Computed values

Formula; Symmetry; measured; Functional; Result
pyroxene SrMnGe2O6; -; -; r²SCAN+U; largest on-site spin moment (sphere-integrated) 4.25 μ_B
LiAsSe2; P1; LiAsSe2 (Cc): band gap = 1.11 eV (powder); hybrid DFT (HSE06); calculated band gap 1.34 eV
BaMgPdAg; R3m; -; DFT (r2SCAN); "shortest Mg–Pd distance 2.73 Å; shortest Mg–Ag distance 2.78 Å; shortest Ba–Pd distance 3.29 Å"
Y2HfO5; Pnma; -; hybrid DFT (HSE06); "calculated direct band gap 5.56 eV; calculated band gap with SOC 5.54 eV; calculated smallest direct gap including spin–orbit coupling (SOC) 5.56 eV"